Simulation summary

orthorhombic BaSrSi4 [Pnma] by r2SCAN+rVV10 → volume 27.1 Å³/atom
tetragonal Mn2Ti3SnO12 [P-42_1m] by r²SCAN → volume 10.3 Å³/atom
rhombohedral Pb2O3 [R-3] by r2SCANh → volume 18.1 Å³/atom; vs lab value: Pb2O3 (P21/c): volume 15.28 Å³/atom (diffraction)
rhombohedral CuW2O6 [R32] by r²SCAN → volume 11.5 Å³/atom